According to r2SCAN meta-GGA, Zn replacing Pd in YPt₅Pd₂ (space group Pbam) (1 of 8 replaced) has a lattice constant a of 5.650 Å, a lattice constant b of 11.51 Å, a lattice constant c of 3.987 Å, a mean distance from the doped site to its 12 nearest neighbours of 2.839 Å and a change in volume per atom of -0.041 %. At the r2SCAN meta-GGA level, TiCo₂B₄ (space group Immm) shows a lattice constant a of 2.988 Å, a lattice constant b of 3.067 Å and a lattice constant c of 12.25 Å. At the r2SCAN meta-GGA level, Se replacing Te (next to 2 Mg and 2 Zn) in MgZn₃STe₃ (space group Pm) (1 of 12 replaced) shows a lattice constant a of 7.303 Å, a lattice constant b of 4.227 Å, a lattice constant c of 7.367 Å, a mean distance from the doped site to its 4 nearest neighbours of 2.517 Å and a change in volume per atom of -1.490 %. According to r2SCAN meta-GGA, Cd substituting for Mg in Mg3La4 (space group Cmmm) (1 in 12) has a lattice constant a of 6.157 Å, a lattice constant b of 10.68 Å, a lattice constant c of 6.778 Å, a mean distance from the doped site to its 4 nearest neighbours of 3.067 Å and a change in volume per atom of -0.705 %. At the r2SCAN meta-GGA level, Pb replacing Ga (next to 1 As, 2 P and 1 Sb) in Ga₃PAsSb (space group Pmn2₁) (1 of 12 replaced) shows a lattice constant a of 4.140 Å, a lattice constant b of 12.36 Å, a lattice constant c of 5.780 Å, a mean distance from the doped site to its 4 nearest neighbours of 2.760 Å and a change in volume per atom of 3.995 %. According to r2SCAN meta-GGA, Pd substituting for Co in V3Co (space group Pm-3n) (1 in 8) has a lattice constant a of 4.637 Å, a mean distance from the doped site to its 12 nearest neighbours of 2.647 Å and a change in volume per atom of 1.404 %. According to r2SCAN meta-GGA, Nb₅C₂ (space group C2/c) has a lattice constant a of 13.88 Å, a lattice constant b of 5.477 Å, a lattice constant c of 5.718 Å, a density of 7.830 g/cm³, a mean distance to the nearest neighbour of 2.175 Å and a β of the conventional cell of 107.6 °. According to r2SCAN meta-GGA, In replacing Zn (next to 5 Ir, 1 Sr and 4 Zn) in SrIr₅Zn₇ (space group C2) (1 of 14 replaced) has a lattice constant a of 10.44 Å, a lattice constant b of 8.601 Å, a lattice constant c of 5.512 Å, a mean distance from the doped site to its 10 nearest neighbours of 2.839 Å and a change in volume per atom of 1.508 %. At the r2SCAN meta-GGA level, Pb replacing Zr in Zr₃N₂ (space group R3̄c) (8.33% Pb substitution) shows a lattice constant a of 5.717 Å, a lattice constant c of 15.86 Å, a mean distance from the doped site to its 4 nearest neighbours of 2.690 Å and a change in volume per atom of 2.915 %. At the r2SCAN meta-GGA level, Ge replacing Si in BaAg₂SiSTe₃ (space group Cm) (1 of 4 replaced) shows a lattice constant a of 9.169 Å, a lattice constant b of 10.43 Å, a lattice constant c of 6.679 Å, a mean distance from the doped site to its nearest neighbour of 2.218 Å and a change in volume per atom of 0.548 %. According to r2SCAN meta-GGA, Ca₂ScRh₇P₃ (space group I4̄m2) has a lattice constant a of 4.000 Å and a lattice constant c of 26.21 Å. At the rVV10 level, Ce replacing Mo in molybdenite (MoS₂) (space group P6₃/mmc) (1 of 8 replaced) shows a lattice constant a of 3.304 Å, a lattice constant c of 12.30 Å, a mean distance from the doped site to its 6 nearest neighbours of 2.643 Å and a change in volume per atom of 4.595 %. At the r2SCAN meta-GGA level, Zn replacing Cu in CuInSSe (space group I2₁2₁2₁) (1 of 8 replaced) shows a lattice constant a of 5.690 Å, a lattice constant b of 5.694 Å, a lattice constant c of 11.47 Å, a mean distance from the doped site to its 4 nearest neighbours of 2.419 Å and a change in volume per atom of 1.715 %. According to r2SCAN meta-GGA, HfNb₄N₅ (space group I4/m) has a lattice constant a of 7.095 Å, a lattice constant c of 4.368 Å, a density of 9.367 g/cm³, a mean distance to the nearest neighbour of 2.182 Å and a shortest distance between two atoms of 2.181 Å. At the r2SCAN meta-GGA level, YbPd₂Si₂ (space group I4/mmm) shows a lattice constant a of 4.186 Å and a lattice constant c of 9.751 Å. As measured, YbPd2Si2 (I4/mmm) has a = 4.093, c = 9.872 Å (tetragonal ThCr2Si2-type, ceramic). At the HSE06 hybrid DFT level, P replacing O (site 2 of 3) in CaMg₃C₄O₁₂ (space group R32) (1 of 24 replaced) shows a lattice constant a of 9.662 Å, a lattice constant c of 8.026 Å, a mean distance from the doped site to its nearest neighbour of 1.723 Å and a change in volume per atom of 5.344 %. According to r2SCAN meta-GGA, Pb replacing Ti in Ti₂Te (space group I4/mmm) (1 of 18 replaced) has a lattice constant a of 3.571 Å, a lattice constant c of 8.872 Å, a mean distance from the doped site to its 10 nearest neighbours of 3.018 Å and a change in volume per atom of 3.340 %. At the GGA-PBEsol level, Re replacing Mn in Y₃Mn₂Ni₇ (space group C2/m) (1 of 6 replaced) shows a lattice constant a of 8.621 Å, a lattice constant b of 4.973 Å, a lattice constant c of 8.525 Å, a mean distance from the doped site to its 6 nearest neighbours of 2.483 Å and a change in volume per atom of 0.001 %. At the r2SCAN meta-GGA level, Sc₃Pd₂ (space group P4/mbm) shows a lattice constant a of 7.317 Å, a lattice constant c of 3.714 Å, a density of 5.808 g/cm³, a mean distance to the nearest neighbour of 2.797 Å and a shortest distance between two atoms of 2.787 Å. According to r2SCAN meta-GGA, Re replacing Ge in stannite-type Cu₂ZnGeSe₄ (1 of 4 replaced) has a lattice constant a of 5.593 Å, a lattice constant c of 11.13 Å, a mean distance from the doped site to its 4 nearest neighbours of 2.381 Å and a change in volume per atom of -0.011 %. At the r2SCAN meta-GGA level, TiV₂Sb (space group P4₂/mmc) shows a lattice constant a of 5.016 Å and a lattice constant c of 4.972 Å. According to r2SCAN meta-GGA, W replacing Cu in stannite-type Cu₂HgSnTe₄ (1 of 8 replaced) has a lattice constant a of 6.277 Å, a lattice constant c of 12.56 Å, a mean distance from the doped site to its 4 nearest neighbours of 2.597 Å and a change in volume per atom of 2.154 %. According to r2SCAN+D3(BJ), V substituting for Pt (next to 6 Se) in PtSeTe (space group C2/m) (1 in 12) has a lattice constant a of 12.55 Å, a lattice constant b of 3.889 Å, a lattice constant c of 12.41 Å, a mean distance from the doped site to its 6 nearest neighbours of 2.574 Å and a change in volume per atom of 0.015 %. At the r2SCAN meta-GGA level, ullmannite-type IrSbS shows a lattice constant a of 6.073 Å. In the lab, it shows a = 6.027 Å (tolovkite).